Crystal & Space group & Case & measured & Functional & Remark & Result \\
\hline
GdOsGa3 & Pm-3m & - & - & PBE+U & - & largest spin moment on one atom 6.910 μB \\
ReSSe & P63mc & under 1 GPa & - & r2SCAN & doubtful: the k-mesh, or the interpolation on it, may be too coarse & density of states within about 0.2 eV of the Fermi level 0.685 states/eV per atom \\
defect chalcopyrite ZnGa2Se4 & I-4 & - & - & PBEsol & - & volume 23.6 Å³/atom \\
ordered In0.5Ga0.5S & P-6m2 & - & - & MACE-MPA-0+D3(BJ) (machine-learned potential) & without LO-TO splitting & highest zone-center phonon frequency 327 cm-1 \\
In2Co2Sr4O9 & Fmmm & - & - & PBE+U & - & largest spin moment on one atom 2.540 μB \\
ordered Hf0.75Zr0.25O2 & Pmm2 & +2.4% (100) biaxial strain & - & MACE-MPA-0 (machine-learned potential) & - & volume 11.7 Å³/atom \\
FeZnLaO4 & R3m & - & - & PBEsol & - & density of states within about 0.2 eV of the Fermi level 0.367 states/eV per atom; spin polarisation near the Fermi level 15.89 %; largest spin moment on one atom 3.341 μB \\
N-phase NbNaO3 & - & - & NbNaO3 (rhombic, Pbcm): formation enthalpy -1325 kJ/mol (298 K) & SevenNet-0 (machine-learned potential) & - & formation energy -2.45 eV/atom \\
rock-salt BaSe & Fm-3m & - & highest zone-centre phonon 100 cm⁻¹ (infrared reflection TO mode) & r2SCAN & without LO-TO splitting & highest zone-center phonon frequency 107 cm-1 \\
cubic NbKO3 & - & +2.4% uniaxial strain parallel to [111] & - & r2SCAN & - & energy relative to the unstrained cell 5.567 meV/atom; uniaxial stress, positive in tension 6.120 GPa \\
TiZrBa2O6 & P4/mmm & ε_biax = +3% in the (100) plane, all other strains zero & - & rigid-ion Morse (force field) & - & energy relative to the unstrained cell 29.02 meV/atom; mean in-plane stress, positive in tension 10.43 GPa \\
Cu5NiSn2 & Pm & +1.6% uniaxial strain along [001] & - & PBEsol & - & volume 13.6 Å³/atom \\
V3C2 & Pnma & - & - & MACE-MPA-0 (machine-learned potential) & - & shear modulus (Hill average) 129.0 GPa; Young's modulus (Hill average) 341.1 GPa; Poisson's ratio (Hill average) 0.322; longitudinal speed of sound in a polycrystal 9.036 km/s; transverse speed of sound in a polycrystal 4.627 km/s; elastic Debye temperature 722.3 K \\
PbSnSr6O2 & P4/mmm & P4/mmm ordering, 33% unlike pairs & - & PET-MAD-S 1.6 (machine-learned potential) & - & energy relative to the Fm-3m order -0.291 meV/atom \\
21R-ZnS & R3m & R3m configuration 1 prior to optimization & ZnS (zinc blende, F-43m): formation enthalpy -203 kJ/mol (298 K) & PBEsol & - & formation energy -0.81 eV/atom \\
Si5C3Ge2 & R3m & +2% (0001) biaxial strain & - & PBE & - & calculated band gap 0.00 eV \\
FeBi2LaO6 & R3 & under 5 GPa & - & PET-OMat-S (machine-learned potential) & - & volume 14.6 Å³/atom \\
Ga4In3As3Sb4 & R3m & +3% uniaxial strain parallel to [0001] & - & PBE & - & energy relative to the unstrained cell 6.789 meV/atom; uniaxial stress, positive in tension 2.403 GPa \\
antiperovskite Ca3PbO & Pm-3m & - & - & r2SCAN & - & Poisson's ratio (Hill average) 0.165; longitudinal speed of sound in a polycrystal 4.989 km/s; transverse speed of sound in a polycrystal 3.161 km/s; elastic Debye temperature 365.2 K \\
Co2PtNi2 & R3m & -1.2% biaxial strain in the (0001) plane & - & PBEsol & - & net magnetic moment 0.98 μB/atom \\
Sn5Si6 & C2/c & under 8 GPa & - & PET-OMat-S (machine-learned potential) & - & volume 20.0 Å³/atom \\
Zn2Cd2Be3S7 & R3m & - & - & MACE-MPA-0+D3(BJ) (machine-learned potential) & - & shear modulus (Hill average) 29.59 GPa; Young's modulus (Hill average) 78.85 GPa; elastic constant C11 118.4 GPa; elastic constant C12 51.60 GPa; elastic constant C13 50.49 GPa; elastic constant C33 172.5 GPa \\
WNbS2Se2 & P-6m2 & -1% (0001) biaxial strain & - & PBE+D3(BJ) & - & density of states within about 0.2 eV of the Fermi level 0.481 states/eV per atom; energy relative to the unstrained cell 3.179 meV/atom; mean in-plane stress, positive in tension -2.503 GPa \\
MoW2S4Se2 & - & two-dimensional crystal, ε_biax = +3% in plane & - & PBEsol & doubtful & electron affinity 4.57 eV \\
rhombohedral FeBiO3 & R3c & under 10 GPa & - & PBE & - & change in volume -8.001 % \\
In5GaP2As4 & Cm & - & - & PBEsol & - & calculated band gap 0.00 eV \\
SnTi2PbO6 & P4/mmm & - & - & r2SCAN & - & hole mass (harmonic mean over directions) 0.439 m_e \\
ZnSiN2 & R3m & -1.2% (0001) biaxial strain & - & PBEsol & - & volume 10.3 Å³/atom \\
MoMg2C2F & P-6m2 & - & - & r2SCAN & doubtful: it includes the strain energy of another functional's geometry & formation energy -0.77 eV/atom \\
O3-RhNaO2 & - & -1.5% (0001) biaxial strain & - & PBEsol & - & strain normal to the (0001) plane 1.428 % \\
GaB5As6 & Pmm2 & -2% uniaxial strain parallel to [001] & - & PBEsol & - & energy relative to the unstrained cell 3.877 meV/atom; uniaxial stress, positive in tension -3.922 GPa \\
ScNbNi2 & Pm & +1.2% uniaxial strain along [100] & - & PBEsol & - & longest distance from Sc to its first shell of neighbours 2.678 Å; mean transverse strain -0.398 % \\